Relaxed structures from a DFT study of C on Mg's site in MgF2 (P42/mnm)

They can include metastable forms and reference structures, such as a clean host or a free molecule. Learned potentials proposed many of the starting structures, and made any amorphous part.

A periodic cell (CF52Mg25, charge +2), relaxed in r2SCAN with forces of up to 0.11 eV/Å left:
78
Lattice="9.2388 0 -3.0447 0 4.6194 -9.1341 4.6194 9.2388 0" pbc="T T T"
F 10.218 8.229 -10.685
F 10.192 12.958 -10.685
Mg 6.914 6.929 -10.636
F 8.49 10.046 -10.628
Mg 11.43 11.457 -10.509
F 8.241 5.58 -10.394
F 10.672 5.973 -9.154
F 3.148 7.746 -9.153
Mg 4.611 9.224 -9.159
F 6.058 10.646 -9.157
F 7.937 12.371 -9.162
F 12.457 12.448 -9.16
Mg 4.655 4.628 -9.149
F 0.69 5.605 -9.14
F 5.923 6.095 -9.096
F 7.805 7.857 -9.098
Mg 9.32 9.071 -9.095
C 5.062 13.545 -9.144
Mg 9.095 4.745 -8.967
F 10.608 10.569 -9.043
F 5.647 13.031 -8.032
F 3.617 5.469 -7.663
F 3.697 10.215 -7.687
F 12.928 10.223 -7.741
F 5.533 3.738 -7.635
Mg 6.885 6.972 -7.582
F 10.21 8.239 -7.552
F 5.484 8.364 -7.628
F 8.403 10.003 -7.614
Mg 7.142 11.378 -7.649
Mg 11.52 11.575 -7.566
F 8.254 5.572 -7.47
Mg 2.447 6.984 -7.486
F 3.201 3.228 -6.171
F 6.006 10.721 -6.199
F 7.794 3.257 -6.084
Mg 4.639 4.612 -6.1
F 10.63 5.931 -6.149
F 5.957 6.08 -6.067
F 7.837 7.852 -6.052
Mg 9.287 9.191 -6.051
Mg 4.646 9.299 -6.131
F 10.568 10.67 -6.096
Mg 9.192 4.586 -6.046
F 3.27 7.878 -6.021
F 12.862 10.195 -4.83
Mg 11.448 6.827 -4.687
Mg 2.298 2.327 -4.633
Mg 6.907 2.3 -4.553
F 0.858 3.705 -4.584
F 5.56 3.748 -4.573
F 10.184 3.663 -4.553
F 3.736 5.525 -4.587
Mg 2.358 6.879 -4.558
Mg 6.919 6.956 -4.559
F 5.54 8.41 -4.56
F 8.305 10.135 -4.579
F 8.371 5.553 -4.497
F 10.215 8.317 -4.51
F 3.254 3.27 -3.158
Mg 4.497 9.364 -3.196
F 1.42 1.395 -3.055
Mg 4.662 4.658 -3.071
F 13.042 8.538 -3.054
F 5.973 1.421 -3.018
F 7.852 3.203 -3.03
Mg 9.284 4.554 -3.047
F 6.014 6.098 -2.98
F 10.732 6.075 -3.034
F 3.288 7.781 -3.003
F 7.827 7.845 -2.986
Mg 9.218 9.264 -3.044
Mg 2.423 2.402 -1.688
F 3.608 0.867 -1.485
F 5.501 3.728 -1.537
F 3.7 5.566 -1.497
Mg 7.142 6.739 -1.526
F 5.637 8.42 -1.137

A periodic cell (CF52Mg25), relaxed in r2SCAN with forces of up to 0.17 eV/Å left:
78
Lattice="9.2388 0 -3.0447 0 4.6194 -9.1341 4.6194 9.2388 0" pbc="T T T"
C 13.656 13.659 -11.834
F 8.297 5.254 -10.759
Mg 6.854 6.986 -10.684
F 10.195 8.376 -10.637
F 8.357 10.139 -10.628
Mg 11.479 11.49 -10.55
F 10.153 12.94 -10.633
F 6.063 5.999 -9.158
F 10.604 5.988 -9.162
F 7.879 7.752 -9.178
Mg 4.598 4.632 -9.126
F 1.499 6.106 -9.081
F 3.265 7.891 -9.14
Mg 9.243 9.195 -9.121
Mg 4.614 9.277 -9.115
F 6.035 10.632 -9.118
F 10.61 10.619 -9.056
F 7.834 12.452 -9.111
F 12.443 12.459 -9.085
Mg 9.225 4.605 -9.008
F 5.255 12.918 -7.709
F 5.522 3.713 -7.622
F 8.329 5.548 -7.58
F 3.755 5.558 -7.589
Mg 6.919 6.935 -7.599
Mg 2.347 6.955 -7.627
F 10.139 8.293 -7.604
F 5.55 8.353 -7.606
F 8.307 10.071 -7.61
F 3.7 10.168 -7.58
F 12.951 10.16 -7.619
Mg 6.985 11.484 -7.637
Mg 11.547 11.537 -7.552
F 3.154 3.254 -6.132
F 7.787 3.304 -6.088
Mg 4.631 4.612 -6.088
F 6.028 6.015 -6.082
F 10.637 6.017 -6.088
F 3.219 7.837 -6.084
F 7.857 7.824 -6.083
Mg 4.623 9.243 -6.061
Mg 9.256 9.216 -6.073
F 5.994 10.7 -6.118
F 10.527 10.702 -6.104
Mg 9.237 4.626 -6.04
F 12.785 10.197 -4.795
Mg 6.911 2.324 -4.57
F 5.487 3.69 -4.556
F 10.165 3.736 -4.551
F 3.692 5.514 -4.58
Mg 2.309 6.914 -4.581
Mg 6.927 6.936 -4.551
Mg 11.571 6.96 -4.603
F 5.55 8.345 -4.584
F 8.322 10.137 -4.572
Mg 2.321 2.306 -4.55
F 0.914 3.709 -4.527
F 8.354 5.545 -4.54
F 10.202 8.357 -4.542
F 1.416 1.414 -3.055
F 6.083 5.924 -3.08
F 3.205 7.821 -3.086
F 7.921 7.791 -3.062
F 6.001 1.412 -3.023
F 3.217 3.231 -3.025
F 7.846 3.215 -3.012
Mg 4.599 4.641 -3.039
Mg 9.263 4.622 -3.032
F 10.691 6.073 -3.041
Mg 4.628 9.244 -2.974
Mg 9.234 9.241 -3.035
F 12.53 7.911 -2.839
F 5.58 8.17 -1.747
F 3.735 0.918 -1.524
Mg 2.283 2.283 -1.492
F 5.514 3.752 -1.504
F 3.73 5.596 -1.503
Mg 6.945 6.912 -1.547

A periodic cell (CF52Mg25, charge -2, atomic moments summing to 1.2 μB), relaxed in r2SCAN with forces of up to 0.19 eV/Å left:
78
Lattice="9.2388 0 -3.0447 0 4.6194 -9.1341 4.6194 9.2388 0" pbc="T T T"
C 8.322 5.515 -10.751
F 8.323 10.129 -10.65
Mg 6.836 7.009 -10.643
F 10.148 8.317 -10.639
Mg 11.587 11.562 -10.641
F 10.156 12.94 -10.634
F 1.658 6.036 -9.154
Mg 4.591 4.635 -9.137
Mg 9.298 4.557 -9.112
F 10.696 6.004 -9.063
F 5.938 6.084 -9.097
F 3.257 7.908 -9.122
F 7.784 7.906 -9.101
Mg 9.24 9.231 -9.14
Mg 4.596 9.309 -9.11
F 6.056 10.608 -9.127
F 10.626 10.631 -9.128
F 7.896 12.415 -9.125
F 12.481 12.394 -9.055
F 12.947 10.105 -7.652
F 5.544 3.725 -7.646
F 3.75 5.525 -7.565
F 8.358 5.553 -7.609
Mg 2.297 6.884 -7.615
Mg 6.933 6.923 -7.614
F 5.541 8.334 -7.599
F 10.155 8.332 -7.609
F 8.326 10.117 -7.619
Mg 6.951 11.531 -7.604
Mg 11.558 11.515 -7.587
F 3.708 10.115 -7.546
F 1.05 3.594 -7.339
F 7.741 3.357 -6.13
Mg 4.647 4.601 -6.098
Mg 9.235 4.622 -6.085
F 6.042 6.016 -6.082
F 10.636 6.017 -6.083
F 3.232 7.817 -6.095
F 7.853 7.825 -6.087
Mg 4.638 9.211 -6.07
Mg 9.233 9.242 -6.091
F 6.097 10.541 -6.056
F 10.493 10.733 -6.13
F 3.324 3.144 -6.049
F 12.778 10.308 -5.036
Mg 2.331 2.285 -4.568
Mg 6.902 2.344 -4.59
F 5.524 3.74 -4.565
F 10.14 3.695 -4.58
F 3.728 5.525 -4.575
F 8.347 5.536 -4.577
Mg 2.329 6.931 -4.558
Mg 11.569 6.923 -4.554
F 5.542 8.289 -4.576
F 10.175 8.337 -4.599
F 8.328 10.098 -4.551
F 0.937 3.687 -4.497
Mg 6.948 6.925 -4.547
F 1.448 1.391 -3.073
F 5.933 1.483 -3.087
F 3.245 3.214 -3.054
F 7.754 3.311 -3.073
Mg 4.619 4.632 -3.052
F 6.075 5.955 -3.065
F 3.228 7.795 -3.07
F 7.936 7.783 -3.065
Mg 9.232 4.584 -3.043
F 10.579 5.972 -3.032
F 12.437 7.589 -3.045
Mg 4.652 9.213 -2.986
Mg 9.294 9.215 -3.048
F 8.709 0.538 -2.822
F 5.63 8.241 -1.722
F 3.774 0.917 -1.567
F 3.686 5.493 -1.566
Mg 2.33 2.292 -1.522
F 5.494 3.765 -1.505
Mg 6.939 6.937 -1.515

A periodic cell (CF52Mg25, charge -4), relaxed in r2SCAN with forces of up to 0.15 eV/Å left:
78
Lattice="9.2388 0 -3.0447 0 4.6194 -9.1341 4.6194 9.2388 0" pbc="T T T"
C 8.955 6.072 -10.947
Mg 7.117 7.059 -10.843
F 10.34 8.549 -10.758
F 8.365 10.133 -10.731
Mg 11.593 11.552 -10.693
F 10.147 12.946 -10.691
F 7.57 5.426 -9.888
F 1.612 5.924 -9.399
Mg 9.293 4.637 -9.315
F 3.233 7.843 -9.264
Mg 4.548 4.66 -9.178
Mg 9.27 9.19 -9.223
F 6.129 10.473 -9.188
F 10.555 10.701 -9.21
F 7.906 12.374 -9.175
F 12.506 12.367 -9.167
F 7.698 8.012 -9.101
Mg 4.654 9.136 -9.14
F 5.603 6.231 -8.954
F 12.779 10.118 -7.854
F 5.519 3.726 -7.693
Mg 6.914 6.885 -7.698
F 10.171 8.283 -7.697
F 3.727 10.13 -7.688
F 8.397 10.122 -7.661
Mg 6.95 11.442 -7.665
Mg 11.565 11.532 -7.677
F 3.529 5.399 -7.615
F 8.406 5.582 -7.582
Mg 1.883 6.672 -7.571
F 5.538 8.344 -7.574
F 5.556 12.692 -7.585
F 7.792 3.298 -6.186
Mg 4.584 4.613 -6.159
Mg 9.289 4.597 -6.182
F 6.085 5.914 -6.163
F 3.151 7.751 -6.221
F 7.891 7.82 -6.176
Mg 9.29 9.199 -6.162
F 10.573 10.677 -6.187
F 3.245 3.143 -6.129
F 10.724 5.946 -6.093
F 6.084 10.522 -6.133
Mg 4.578 9.169 -6.045
F 1.646 5.756 -5.79
F 5.569 8.153 -4.798
Mg 6.947 2.309 -4.674
F 5.473 3.655 -4.686
F 8.441 5.614 -4.675
F 12.839 10.2 -4.748
Mg 2.284 2.242 -4.627
F 0.87 3.617 -4.632
F 10.16 3.705 -4.633
F 3.878 5.573 -4.581
Mg 6.958 6.922 -4.643
Mg 11.644 6.937 -4.617
Mg 2.46 6.965 -4.557
F 10.17 8.312 -4.627
F 8.382 10.115 -4.647
F 7.636 3.568 -3.319
F 3.274 3.285 -3.158
F 1.554 1.446 -3.105
F 5.996 1.463 -3.131
Mg 4.705 4.616 -3.1
Mg 9.276 4.63 -3.135
F 6.138 5.944 -3.113
F 10.655 6.063 -3.123
F 7.911 7.805 -3.104
F 12.431 7.851 -3.077
Mg 9.295 9.236 -3.109
F 3.192 7.777 -3.049
F 3.779 0.902 -1.645
Mg 2.384 2.326 -1.648
F 5.562 3.685 -1.6
Mg 6.953 6.899 -1.577
F 3.791 5.502 -1.545
F 5.577 8.118 -1.402
Mg 4.585 9.315 -0.332

A periodic cell (CF52Mg25, charge -3, atomic moments summing to 0.6 μB), relaxed in r2SCAN with forces of up to 0.20 eV/Å left:
78
Lattice="9.2388 0 -3.0447 0 4.6194 -9.1341 4.6194 9.2388 0" pbc="T T T"
F 9.788 12.652 -10.757
F 7.029 4.597 -10.675
C 8.224 5.564 -10.686
Mg 6.87 7.118 -10.722
F 10.155 8.329 -10.72
F 8.38 10.166 -10.722
Mg 11.605 11.692 -10.702
Mg 4.663 4.594 -9.217
Mg 9.387 4.551 -9.225
F 1.472 6.042 -9.187
F 3.236 7.849 -9.189
Mg 9.288 9.277 -9.197
F 6.105 10.572 -9.182
F 10.641 10.693 -9.214
F 5.86 6.179 -9.117
F 7.781 8.027 -9.125
Mg 4.607 9.283 -9.144
F 12.646 12.326 -9.078
F 7.93 12.392 -9.105
F 12.824 10.073 -7.767
F 5.616 3.713 -7.709
F 3.719 5.474 -7.666
F 8.363 5.513 -7.679
Mg 2.326 6.905 -7.677
Mg 6.96 6.947 -7.692
F 10.195 8.337 -7.705
Mg 6.999 11.479 -7.656
F 5.712 12.873 -7.654
F 5.542 8.369 -7.645
F 8.415 10.141 -7.629
F 3.705 10.162 -7.643
Mg 11.628 11.488 -7.635
Mg 4.672 4.592 -6.176
Mg 9.269 4.61 -6.17
F 6.103 5.944 -6.203
F 10.64 6.008 -6.164
F 3.238 7.818 -6.219
F 7.955 7.788 -6.191
F 3.308 3.168 -6.122
F 7.858 3.244 -6.129
F 1.497 6.016 -6.108
Mg 9.327 9.203 -6.138
F 6.061 10.636 -6.146
F 10.619 10.68 -6.127
Mg 4.624 9.25 -6.042
F 5.619 8.193 -4.864
F 5.564 3.747 -4.654
F 3.761 5.521 -4.671
F 8.393 5.568 -4.655
Mg 6.944 6.919 -4.655
F 8.351 10.099 -4.67
Mg 2.337 2.26 -4.604
Mg 6.961 2.305 -4.593
F 1.019 3.736 -4.606
F 10.183 3.739 -4.614
Mg 11.622 6.942 -4.65
Mg 2.413 6.981 -4.619
F 10.202 8.342 -4.578
F 8.24 0.965 -4.422
F 7.746 3.443 -3.15
F 12.633 7.663 -3.157
F 7.842 7.835 -3.185
F 1.513 1.486 -3.104
F 5.814 1.582 -3.136
F 3.299 3.24 -3.112
Mg 4.644 4.66 -3.122
Mg 9.278 4.662 -3.117
F 6.092 5.978 -3.107
F 10.696 6.02 -3.111
F 3.201 7.736 -3.098
Mg 9.221 9.245 -3.097
F 3.736 0.905 -1.555
Mg 2.312 2.291 -1.603
F 5.491 3.806 -1.557
F 3.696 5.48 -1.59
Mg 7.003 6.957 -1.59
F 5.734 8.285 -1.414
Mg 4.704 9.206 -0.154

A periodic cell (CF52Mg25, charge -1, atomic moments summing to 0.6 μB), relaxed in r2SCAN with forces of up to 0.26 eV/Å left:
78
Lattice="9.2388 0 -3.0447 0 4.6194 -9.1341 4.6194 9.2388 0" pbc="T T T"
F 8.802 5.088 -11.937
C 8.391 5.458 -10.839
Mg 6.776 7.055 -10.657
F 8.3 10.115 -10.65
Mg 11.537 11.504 -10.655
F 10.135 8.3 -10.64
F 10.175 12.956 -10.635
F 7.832 7.815 -9.16
Mg 4.596 4.621 -9.136
F 6.022 6.026 -9.149
F 10.627 6.035 -9.132
F 1.606 6.086 -9.114
F 3.272 7.911 -9.135
Mg 9.23 9.231 -9.141
Mg 4.594 9.329 -9.113
F 6.045 10.622 -9.119
F 10.623 10.627 -9.129
F 7.89 12.42 -9.128
F 12.447 12.475 -9.126
Mg 9.367 4.492 -9.022
F 12.967 10.153 -7.654
F 5.541 3.722 -7.643
F 3.773 5.547 -7.58
F 8.374 5.528 -7.625
Mg 2.368 6.941 -7.621
Mg 6.944 6.909 -7.612
Mg 11.542 6.936 -7.615
F 5.55 8.323 -7.623
F 10.141 8.329 -7.622
F 8.305 10.098 -7.627
Mg 6.952 11.537 -7.603
Mg 11.559 11.535 -7.612
F 3.708 10.122 -7.546
F 1.024 3.614 -7.359
F 3.309 3.157 -6.051
F 7.749 3.342 -6.135
Mg 4.65 4.598 -6.096
Mg 9.233 4.625 -6.054
F 6.047 6.005 -6.087
F 10.626 6.022 -6.088
F 3.236 7.834 -6.083
F 7.856 7.815 -6.092
Mg 4.656 9.219 -6.07
Mg 9.235 9.237 -6.097
F 6.095 10.563 -6.054
F 10.513 10.723 -6.144
F 12.8 10.292 -4.951
Mg 6.889 2.34 -4.615
F 10.133 3.692 -4.565
F 3.689 5.521 -4.602
F 8.32 5.514 -4.554
Mg 11.56 6.951 -4.56
F 5.542 8.299 -4.575
F 10.162 8.34 -4.596
Mg 2.357 2.267 -4.549
F 5.52 3.734 -4.538
Mg 6.94 6.927 -4.548
F 8.355 10.11 -4.548
F 0.96 3.666 -4.449
F 1.458 1.379 -3.057
Mg 4.579 4.67 -3.056
F 6.048 5.972 -3.067
F 3.213 7.812 -3.084
F 7.918 7.784 -3.053
F 6.012 1.418 -3.047
F 3.25 3.216 -3.036
F 7.804 3.218 -3.036
Mg 9.225 4.586 -3.037
F 10.581 5.965 -3.042
F 12.369 7.675 -3.014
Mg 4.643 9.221 -2.995
Mg 9.274 9.204 -3.043
F 5.593 8.258 -1.687
F 3.778 0.929 -1.548
Mg 2.321 2.294 -1.514
F 5.475 3.796 -1.517
F 3.678 5.534 -1.546
Mg 6.912 6.947 -1.514

A periodic cell (CF52Mg25, charge +1, atomic moments summing to 0.7 μB), relaxed in r2SCAN with forces of up to 0.39 eV/Å left:
78
Lattice="9.2388 0 -3.0447 0 4.6194 -9.1341 4.6194 9.2388 0" pbc="T T T"
Mg 6.952 6.92 -10.658
F 10.193 8.222 -10.679
Mg 11.564 11.556 -10.677
F 10.137 12.949 -10.665
F 8.416 10.047 -10.628
F 8.339 5.601 -10.525
Mg 4.654 4.628 -9.152
F 12.493 12.472 -9.153
C 0.504 4.579 -9.135
F 1.222 5.748 -9.138
F 5.995 6.052 -9.114
F 3.162 7.735 -9.139
F 7.851 7.85 -9.104
Mg 9.344 9.138 -9.125
Mg 4.595 9.228 -9.146
F 6.042 10.645 -9.147
F 10.649 10.63 -9.149
F 7.863 12.425 -9.148
Mg 9.116 4.745 -9.038
F 5.528 13.126 -8.038
F 12.935 10.203 -7.696
Mg 7.091 11.396 -7.65
F 5.523 3.724 -7.629
F 3.663 5.495 -7.643
Mg 6.912 6.968 -7.596
F 5.513 8.347 -7.623
F 10.216 8.269 -7.581
F 3.672 10.077 -7.619
F 8.42 10.059 -7.625
Mg 11.533 11.575 -7.628
F 8.301 5.584 -7.509
Mg 2.423 6.977 -7.483
F 3.182 3.236 -6.176
F 5.991 10.71 -6.186
F 7.823 3.249 -6.114
Mg 4.637 4.615 -6.098
Mg 9.226 4.622 -6.05
F 1.447 5.971 -6.081
F 5.976 6.071 -6.076
F 7.827 7.864 -6.065
Mg 9.293 9.195 -6.067
Mg 4.636 9.258 -6.102
F 10.63 10.645 -6.111
F 10.655 5.995 -6.042
F 3.277 7.828 -5.994
F 12.949 10.221 -4.689
Mg 2.293 2.322 -4.629
Mg 6.939 2.298 -4.565
F 10.159 3.645 -4.568
F 0.889 3.735 -4.592
F 5.56 3.729 -4.587
F 3.733 5.502 -4.571
Mg 6.919 6.957 -4.557
F 8.31 10.146 -4.597
F 8.316 5.532 -4.522
Mg 2.351 6.873 -4.496
Mg 11.578 6.923 -4.518
F 10.154 8.311 -4.538
F 5.541 8.404 -4.531
F 3.258 3.229 -3.15
F 1.42 1.392 -3.059
Mg 4.667 4.618 -3.058
Mg 9.269 4.567 -3.052
Mg 9.241 9.254 -3.051
Mg 4.5 9.36 -3.12
F 5.974 1.436 -3.036
F 7.837 3.23 -3.045
F 10.624 5.974 -3.034
F 5.997 6.092 -2.982
F 12.508 7.714 -3.034
F 3.303 7.807 -3.004
F 7.795 7.865 -2.983
Mg 2.4 2.389 -1.658
F 3.645 0.891 -1.504
F 5.532 3.709 -1.512
F 3.684 5.447 -1.539
Mg 7.094 6.773 -1.517
F 5.519 8.507 -1.102

A periodic cell (CF52Mg25, charge +2), relaxed in r2SCAN with forces of up to 0.18 eV/Å left:
78
Lattice="9.2388 0 -3.0447 0 4.6194 -9.1341 4.6194 9.2388 0" pbc="T T T"
F 8.642 5.225 -11.471
Mg 6.731 7.093 -10.658
F 10.184 8.214 -10.659
F 8.354 10.012 -10.576
Mg 11.461 11.516 -10.642
F 10.067 12.933 -10.632
F 7.837 3.349 -9.193
F 6.071 6.003 -9.165
F 10.591 5.995 -9.177
F 7.894 7.702 -9.19
Mg 4.621 4.649 -9.131
F 3.153 7.797 -9.128
Mg 9.327 9.112 -9.108
Mg 4.514 9.338 -9.117
F 10.609 10.634 -9.1
F 5.986 10.717 -9.117
F 7.772 12.491 -9.141
F 1.432 5.725 -8.981
Mg 9.233 4.631 -8.856
C 0.546 4.71 -8.812
F 0.977 3.936 -7.762
F 5.495 8.359 -7.657
F 12.948 10.293 -7.716
F 5.475 3.729 -7.626
F 3.704 5.566 -7.609
Mg 6.904 6.966 -7.584
F 10.169 8.262 -7.562
F 8.361 10.015 -7.64
F 3.62 10.088 -7.554
Mg 7.102 11.405 -7.628
Mg 11.502 11.606 -7.614
F 8.316 5.587 -7.504
Mg 11.558 6.915 -7.496
Mg 2.493 7.069 -7.445
F 5.987 10.737 -6.167
F 3.168 3.253 -6.147
F 7.74 3.328 -6.113
Mg 4.633 4.627 -6.075
F 5.973 6.079 -6.066
F 7.798 7.87 -6.056
Mg 9.264 9.203 -6.056
Mg 4.649 9.279 -6.089
F 10.577 10.674 -6.113
Mg 9.181 4.643 -5.962
F 10.608 6.008 -6.026
F 3.254 7.881 -5.92
F 8.307 1.093 -4.761
Mg 2.313 2.292 -4.587
Mg 6.887 2.331 -4.575
F 3.674 5.54 -4.594
F 8.317 10.154 -4.577
F 10.104 3.624 -4.518
F 5.527 3.765 -4.527
F 8.257 5.533 -4.455
Mg 11.496 6.947 -4.489
Mg 6.885 6.985 -4.531
F 10.102 8.326 -4.517
F 5.517 8.434 -4.518
F 0.903 3.684 -4.446
F 3.25 3.259 -3.137
Mg 4.578 4.712 -3.058
Mg 4.462 9.409 -3.141
F 1.448 1.359 -3.006
F 5.989 1.42 -2.99
F 7.81 3.183 -2.978
Mg 9.223 4.551 -3.007
F 10.55 5.952 -3.011
F 5.936 6.145 -2.954
F 12.383 7.671 -2.966
F 3.258 7.859 -2.964
Mg 9.208 9.254 -3.025
F 7.744 7.896 -2.944
Mg 2.398 2.44 -1.648
F 3.673 0.96 -1.48
F 5.435 3.834 -1.49
F 3.606 5.509 -1.531
Mg 7.074 6.773 -1.501
F 5.196 8.6 -0.767

A periodic cell (CF52Mg25), relaxed in r2SCAN with forces of up to 0.20 eV/Å left:
78
Lattice="9.2388 0 -3.0447 0 4.6194 -9.1341 4.6194 9.2388 0" pbc="T T T"
Mg 6.927 6.957 -10.671
F 10.147 8.273 -10.696
F 8.353 10.124 -10.69
Mg 11.558 11.567 -10.706
F 10.13 12.963 -10.683
F 8.316 5.721 -10.458
F 1.287 5.812 -9.323
Mg 4.635 4.644 -9.173
Mg 9.246 4.641 -9.228
F 3.145 7.776 -9.161
Mg 9.258 9.231 -9.158
Mg 4.601 9.258 -9.166
F 10.635 10.646 -9.174
F 6.015 10.673 -9.185
F 7.872 12.466 -9.186
F 12.467 12.46 -9.172
F 5.957 6.081 -9.146
F 10.689 6.053 -9.117
F 7.779 7.949 -9.128
F 5.535 3.75 -7.652
F 3.672 5.537 -7.657
Mg 6.938 6.948 -7.653
F 5.5 8.332 -7.651
F 12.948 10.192 -7.687
Mg 11.541 11.585 -7.663
F 8.331 5.554 -7.633
F 10.168 8.341 -7.628
F 3.676 10.1 -7.639
F 8.359 10.178 -7.648
Mg 6.964 11.569 -7.646
F 1.095 3.767 -7.538
Mg 2.364 6.981 -7.527
F 3.303 3.203 -6.116
F 7.826 3.25 -6.136
Mg 4.634 4.644 -6.124
Mg 9.228 4.633 -6.146
F 10.644 6.018 -6.106
F 6.008 6.062 -6.118
F 3.256 7.87 -6.052
F 7.831 7.872 -6.121
Mg 4.644 9.267 -6.133
Mg 9.244 9.264 -6.123
F 6.049 10.633 -6.142
F 10.661 10.653 -6.119
F 8.435 1.049 -4.716
Mg 2.324 2.334 -4.652
Mg 6.937 2.335 -4.59
F 0.919 3.721 -4.607
F 10.148 3.675 -4.615
F 5.572 3.77 -4.599
F 8.319 5.535 -4.598
F 3.741 5.564 -4.596
Mg 11.526 6.915 -4.572
Mg 6.941 6.957 -4.601
F 10.121 8.321 -4.616
F 5.545 8.368 -4.582
F 8.334 10.158 -4.595
Mg 2.324 6.94 -4.546
F 3.263 3.257 -3.159
F 1.438 1.42 -3.112
F 6.011 1.43 -3.083
F 7.819 3.256 -3.076
Mg 9.233 4.595 -3.087
Mg 4.652 4.657 -3.087
F 10.588 5.967 -3.068
F 12.382 7.691 -3.098
Mg 9.269 9.249 -3.083
Mg 4.582 9.316 -3.149
F 5.998 6.111 -3.027
F 3.265 7.854 -3.039
F 7.819 7.871 -3.046
Mg 2.394 2.4 -1.678
F 3.69 0.935 -1.561
F 5.505 3.726 -1.555
F 3.666 5.469 -1.571
Mg 7.015 6.89 -1.528
F 5.606 8.593 -1.4
C 0.318 0.161 -0.259

A periodic cell (CF52Mg25), relaxed in r2SCAN with forces of up to 0.12 eV/Å left:
78
Lattice="9.2388 0 -3.0447 0 4.6194 -9.1341 4.6194 9.2388 0" pbc="T T T"
F 12.678 12.658 -11.98
C 13.656 13.624 -11.914
Mg 6.9 6.925 -10.665
F 8.236 5.366 -10.627
F 10.196 8.402 -10.628
F 8.363 10.155 -10.638
F 10.177 12.933 -10.64
Mg 11.452 11.452 -10.502
F 10.61 6.006 -9.159
Mg 4.596 4.631 -9.116
Mg 9.215 4.614 -9.063
F 6.012 6.017 -9.119
F 1.496 6.155 -9.11
F 7.851 7.777 -9.148
F 3.274 7.901 -9.134
Mg 9.21 9.198 -9.106
Mg 4.642 9.255 -9.116
F 6.041 10.621 -9.116
F 7.84 12.448 -9.113
F 12.427 12.429 -9.082
F 10.592 10.6 -9.021
F 5.522 3.707 -7.608
F 3.734 5.54 -7.577
F 8.302 5.52 -7.586
Mg 2.332 6.95 -7.633
Mg 6.909 6.925 -7.59
F 10.126 8.295 -7.593
F 5.543 8.352 -7.585
F 8.29 10.097 -7.596
F 12.941 10.144 -7.594
F 3.71 10.195 -7.594
Mg 6.944 11.522 -7.614
F 5.348 12.865 -7.615
Mg 11.539 11.532 -7.535
F 10.604 5.984 -6.162
F 3.172 3.238 -6.099
F 7.8 3.251 -6.057
Mg 4.623 4.606 -6.076
Mg 9.211 4.596 -6.067
F 6.022 6.01 -6.066
F 3.218 7.849 -6.097
F 7.847 7.821 -6.072
Mg 9.234 9.225 -6.071
F 6.009 10.658 -6.086
F 10.541 10.679 -6.081
Mg 4.624 9.243 -6.05
Mg 11.488 6.858 -4.689
F 12.768 10.118 -4.717
F 0.889 3.691 -4.55
F 5.504 3.689 -4.553
F 10.189 3.775 -4.561
F 3.701 5.518 -4.563
Mg 2.307 6.919 -4.613
F 5.532 8.329 -4.553
F 8.316 10.13 -4.556
Mg 2.306 2.301 -4.542
Mg 6.91 2.295 -4.544
F 8.367 5.55 -4.542
Mg 6.923 6.928 -4.545
F 10.193 8.331 -4.537
F 6.076 5.939 -3.06
F 3.184 7.797 -3.08
F 1.401 1.408 -3.034
F 5.991 1.401 -3.016
F 3.221 3.23 -3.032
F 7.847 3.209 -3.018
Mg 4.621 4.621 -3.034
Mg 9.255 4.608 -3.03
F 10.725 6.103 -3.038
F 7.888 7.806 -3.043
Mg 4.616 9.233 -2.962
Mg 9.228 9.235 -3.03
F 5.513 8.158 -1.655
F 3.732 0.905 -1.519
Mg 2.303 2.301 -1.495
F 5.537 3.726 -1.509
F 3.725 5.588 -1.499
Mg 6.934 6.918 -1.527

A periodic cell (CF52Mg25, charge -1, atomic moments summing to 0.6 μB), relaxed in r2SCAN:
78
Lattice="9.2388 0 -3.0447 0 4.6194 -9.1341 4.6194 9.2388 0" pbc="T T T"
Mg 6.847 6.924 -10.597
F 10.082 8.269 -10.627
F 8.317 10.114 -10.644
Mg 11.542 11.551 -10.646
F 10.107 12.929 -10.606
F 8.083 5.622 -10.141
F 1.289 6.086 -9.228
Mg 4.556 4.591 -9.117
Mg 9.211 4.56 -9.116
F 10.612 6.008 -9.078
F 5.822 6.082 -9.06
F 3.158 7.789 -9.119
F 7.709 7.939 -9.069
Mg 4.575 9.216 -9.114
Mg 9.189 9.225 -9.111
F 6.011 10.57 -9.13
F 10.608 10.598 -9.117
F 7.827 12.405 -9.133
F 12.437 12.373 -9.068
F 5.493 3.686 -7.598
F 3.609 5.473 -7.595
Mg 2.238 6.886 -7.577
Mg 6.889 6.893 -7.605
Mg 11.509 6.916 -7.584
F 5.465 8.293 -7.587
F 10.103 8.308 -7.597
F 3.664 10.102 -7.593
F 12.927 10.102 -7.585
F 8.323 10.159 -7.579
Mg 6.876 11.537 -7.611
Mg 11.514 11.506 -7.588
F 8.296 5.508 -7.523
F 0.981 3.655 -7.385
F 3.252 3.153 -6.06
F 7.788 3.207 -6.07
Mg 4.575 4.597 -6.085
Mg 9.217 4.591 -6.075
F 5.977 5.981 -6.08
F 10.623 5.989 -6.065
F 3.169 7.818 -6.079
F 7.803 7.817 -6.084
Mg 4.581 9.211 -6.083
Mg 9.198 9.216 -6.074
F 6.021 10.557 -6.069
F 10.638 10.595 -6.046
F 8.48 1.069 -4.655
Mg 2.291 2.278 -4.589
F 5.483 3.682 -4.566
F 10.124 3.677 -4.567
F 3.685 5.524 -4.558
F 8.306 5.478 -4.565
Mg 6.917 6.885 -4.564
F 5.506 8.262 -4.615
F 10.109 8.294 -4.586
Mg 6.884 2.323 -4.537
F 0.893 3.672 -4.516
Mg 11.529 6.905 -4.534
F 8.319 10.117 -4.539
C 9.11 0.541 -3.195
F 1.408 1.375 -3.082
F 3.206 3.208 -3.071
F 6.058 5.899 -3.075
F 7.903 7.744 -3.078
Mg 4.658 9.157 -3.065
F 6.001 1.374 -3.04
F 7.772 3.217 -3.011
Mg 4.593 4.609 -3.045
Mg 9.202 4.579 -3.03
F 10.584 5.943 -3.02
F 3.167 7.842 -3.04
F 12.298 7.753 -3.037
Mg 9.244 9.182 -3.032
F 5.629 8.176 -1.82
Mg 2.312 2.306 -1.579
F 3.665 0.875 -1.534
F 5.445 3.675 -1.52
F 3.67 5.479 -1.526
Mg 6.922 6.873 -1.526
